Computed values

Q: What does DFT-PBEsol give for Sr3Fe2O5 (Immm) (-1% biaxial strain in the (001) plane)?
A: The electronic DOS in a window of about ±0.2 eV centered on the Fermi energy is 0.473 states/eV per atom, the spin polarization ratio near the Fermi energy is -67.57 %, the maximum site-projected spin moment is 2.105 μB and the mean in-plane stress (negative in compression) is -2.541 GPa.
Experimentally, Sr3Fe2O5 (Immm) has an ordered moment of 2.76 μB (for Fe, at 1.4 K, by neutron diffraction, on a powder).

Q: What does DFT-r2SCAN give for Heusler LiPd₂Ge?
A: The electronic DOS in a window of about ±0.2 eV centered on the Fermi energy is 0.420 states/eV per atom and the avg. Fermi velocity v_F is 7.695 10⁵ m/s.

Q: What does DFT-PBE give for cobalt platinum silicide (Co₂PtSi₆) (P3̄m1, No. 164)?
A: The electronic DOS in a window of about ±0.2 eV centered on the Fermi energy is 0.241 states/eV per atom.

Q: What does LAK give for rock-salt TiN (Fm-3m) (+2% biaxial strain in the (110) plane)?
A: The electronic DOS in a window of about ±0.2 eV centered on the Fermi energy is 0.410 states/eV per atom and the avg. Fermi velocity v_F is 7.251 10⁵ m/s.

Task: estimate the DFT (LDA) result for platinum iridium silicide (PtIrSi₂) (Pmn2₁, No. 31) ((001) biaxial strain, ε = -2%).
Answer: electronic DOS in a window of about ±0.2 eV centered on the Fermi energy 0.128 states/eV per atom, strain energy 15.05 meV per atom and mean in-plane stress (negative in compression) -8.579 GPa

Q: What does DFT-PBE give for platinum disulfide (PtS₂) (Pnnm, No. 58)?
A: The electronic DOS in a window of about ±0.2 eV centered on the Fermi energy is 0.430 states/eV per atom.

Task: estimate the rev-vdW-DF2 result for zirconium platinum selenide (ZrPtSe₄) (P2/m, No. 10) (pressurized to 2 GPa).
Answer: electronic DOS in a window of about ±0.2 eV centered on the Fermi energy 0.128 states/eV per atom

Q: What does DFT (LDA) give for Al₃B₅C (Amm2, No. 38) ((001) biaxial strain, ε = +1.5%)?
A: The electronic DOS in a window of about ±0.2 eV centered on the Fermi energy is 0.178 states/eV per atom.

Task: estimate the optB88-vdW result for Ni₆SbSe₂ (I4mm, No. 107).
Answer: electronic DOS in a window of about ±0.2 eV centered on the Fermi energy 0.865 states/eV per atom

Q: What does PW91 give for Li2ScTaRh4 (R-3m)?
A: The electronic DOS in a window of about ±0.2 eV centered on the Fermi energy is 0.456 states/eV per atom.

Task: estimate the DFT-PBEsol result for β-brass (CuZn).
Answer: electronic DOS in a window of about ±0.2 eV centered on the Fermi energy 0.245 states/eV per atom and avg. Fermi velocity v_F 13.52 10⁵ m/s

Q: What does TPSS give for SnMoO₄F₂ (Pmmm, No. 47) (pressurized to 2 GPa)?
A: The electronic DOS in a window of about ±0.2 eV centered on the Fermi energy is 0.235 states/eV per atom.